First-principles data

compound; symmetry; case; method; volume [Å³/atom]; experiment
TaCoAl; Imma; -; DFT (PBEsol); 13.5; -
AgPtSb; F-43m; -; DFT (PBEsol); 20.5; -
MoO3-II; P21/m; -; optB88-vdW; 12.6; MoO3 (Pnma): volume 12.69 Å³/atom (diffraction)
Ga2AlAs3; I-4m2; at 0.5 GPa; PET-OMat-S+D3(BJ) (machine-learned potential); 22.7; -